Simulation summary

Task: estimate the PET-MAD-S 1.6 (machine-learned potential) result for CsGeBrI2 [P4/mmm, tetragonal] (constrained to the CsGeClI2 lattice) (remark: without LO-TO splitting).
Answer: highest Γ-point phonon frequency 81 1/cm

Task: estimate the DFT (PBE) result for Co2P [Fm-3m, cubic] (remark: without LO-TO splitting).
Answer: highest Γ-point phonon frequency 401 1/cm

Q: What does PET-OMat-S (machine-learned potential) give for ZnFeC2O6 [R-3, rhombohedral] (remark: without LO-TO splitting)?
A: The highest Γ-point phonon frequency is 1372 1/cm.

Q: What does DFT (PBE) give for TaRuC2 [P4/mmm, tetragonal] (remark: without LO-TO splitting)?
A: The highest Γ-point phonon frequency is 552 1/cm.

Q: What does DFT-LDA give for ordered Cd0.5Zn0.5Te [R3m, rhombohedral] ((0001)-plane biaxial strain: -1%) (remark: without LO-TO splitting)?
A: The highest Γ-point phonon frequency is 185 1/cm.

Q: What does PBE+D3(BJ) give for Ta3SeI7 [P63mc, hexagonal] (at 4 gigapascals) (remark: without LO-TO splitting)?
A: The highest Γ-point phonon frequency is 284 1/cm.

Q: What does PET-MAD-S 1.6 (machine-learned potential) give for SnGe3Se4 [C2/m] (remark: without LO-TO splitting)?
A: The highest Γ-point phonon frequency is 173 1/cm.

Q: What does DFT (PBEsol) give for IrCu [P63/mmc] (remark: without LO-TO splitting)?
A: The highest Γ-point phonon frequency is 255 1/cm.

Task: estimate the DFT (PBE) result for wurtzite AlN [P63mc] (-1% uniaxial strain along [11-20]) (remark: without LO-TO splitting).
Answer: highest Γ-point phonon frequency 710 1/cm
In the lab, AlN (F-43m) shows a highest zone-centre phonon of 646 cm⁻¹ (film, infrared spectroscopic ellipsometry).

Q: What does MACE-MPA-0 (machine-learned potential) give for HfMoCo2Si2 [Pmn21] (remark: without LO-TO splitting)?
A: The highest Γ-point phonon frequency is 394 1/cm.

Q: What does MACE-MPA-0 (machine-learned potential) give for ScGa2AlSe6 [R3, rhombohedral] (remark: without LO-TO splitting)?
A: The highest Γ-point phonon frequency is 251 1/cm.

Task: estimate the DFT (PBEsol) result for YScP2 [P4/mmm] (remark: without LO-TO splitting).
Answer: highest Γ-point phonon frequency 337 1/cm